Cl6Hg2NaU (space group Fm-3m, No. 225) by r2SCAN+U -> site moments (U) 1.15 μB, site moments (Cl) -0.04 μB
Fe5Ni6V (space group C2/m, No. 12) by r2SCAN -> site moments (V) -1.47 μB
MnO24P6Sb3 (space group P1, No. 1) by r2SCAN+U -> site moments (Mn) 3.37 μB
Br8RbSn2V (space group P-1, No. 2) by r2SCAN+U+rVV10 -> site moments (V) 1.88 μB
Br6CaPuTl (space group P-31c, No. 163) by r2SCAN+U -> site moments (Pu) 4.81 μB
AlFe3Ti2 (space group P63/mmc, No. 194) by r2SCAN -> site moments (Ti) -0.99 μB, site moments (Fe) 2.18 μB, site moments (Al) -0.07 μB
CoRuSi2Y2 (space group P-4m2, No. 115) by r2SCAN -> site moments (Co) 0.11 μB, site moments (Ru) -0.05 μB
B2EuGa2O7 (space group C2, No. 5) by r2SCAN -> site moments (Eu) 6.76 μB
Y2CuSi (space group P21/m) by r2SCAN -> site moments (Si) -0.03 μB
Al8HfMn4 (space group I4/mmm, No. 139) by r2SCAN -> site moments (Hf) -0.27 μB, site moments (Mn) 2.60 μB
CoLa6Pd2 (space group P21/c, No. 14) by r2SCAN -> site moments (Co) 0.13 μB
Cl2F6K3Re (space group C2/m, No. 12) by r2SCAN -> site moments (Re) 0.91 μB
Cu2MgMn3O8 (space group P4332, No. 212) by r2SCAN+U -> site moments (Cu) -0.32 μB, site moments (Mn) 2.94 μB
Mn4Sb3Sn (space group P-6m2, No. 187) by r2SCAN -> site moments (Sn) -0.22 μB
AlCo2Ta (space group P4/mmm, No. 123) by r2SCAN -> site moments (Co) 1.20 μB, site moments (Al) -0.03 μB; vs observed: AlCo2Ta (Fm-3m): ordered moment 0.75 μB (for Co)
F8Tl3U (space group I4/mmm, No. 139) by r2SCAN+U -> site moments (U) 0.88 μB
CrFO4P (space group C2/c, No. 15) by r2SCAN+U -> site moments (Cr) 1.79 μB, site moments (F) 0.03 μB
TlCuIO6 (space group P312) by r2SCAN -> site moments (Cu) 0.74 μB
MnNp2Rb2Te6 (space group C2/m, No. 12) by r2SCAN+rVV10 -> site moments (Mn) 4.31 μB, site moments (Np) 3.56 μB
Pa2PuRb3Te6 (space group C2/m, No. 12) by r2SCAN+rVV10 -> site moments (Pa) 1.43 μB, site moments (Pu) 5.36 μB
LaNi2Rh (space group R-3m, No. 166) by r2SCAN -> site moments (Ni) 0.41 μB
BaCoCu2Se4 (space group Ama2, No. 40) by r2SCAN -> site moments (Cu) -0.10 μB, site moments (Co) 2.02 μB
MnPd5Sn3 (space group P63/mcm) by r2SCAN -> site moments (Mn) 4.05 μB
HfIn3Sc12 (space group P4/mmm, No. 123) by r2SCAN -> site moments (Hf) 0.18 μB
Rb2Mg3PaF12 (space group R-3m) by r2SCAN -> site moments (Pa) 0.83 μB
Ir3La2P4Rh (space group P-4m2, No. 115) by r2SCAN -> site moments (Rh) 0.17 μB
Cs2PaSnTe4 (space group P2/m) by r2SCAN+rVV10 -> site moments (Pa) 0.98 μB
AsFRhSr (space group P4/nmm, No. 129) by r2SCAN -> site moments (Rh) 0.29 μB
FrCm2F8 (space group C2/m) by r2SCAN -> site moments (Cm) 6.04 μB
CuO5RuSr (space group C2/c, No. 15) by r2SCAN -> site moments (Cu) -0.52 μB, site moments (Ru) 1.01 μB
AsCoO6Rh (space group P-31c, No. 163) by r2SCAN+U -> site moments (Co) 2.73 μB, site moments (Rh) 0.68 μB, site moments (O) 0.20 μB
Au5EuIn (space group I-4m2, No. 119) by r2SCAN -> site moments (Eu) 6.78 μB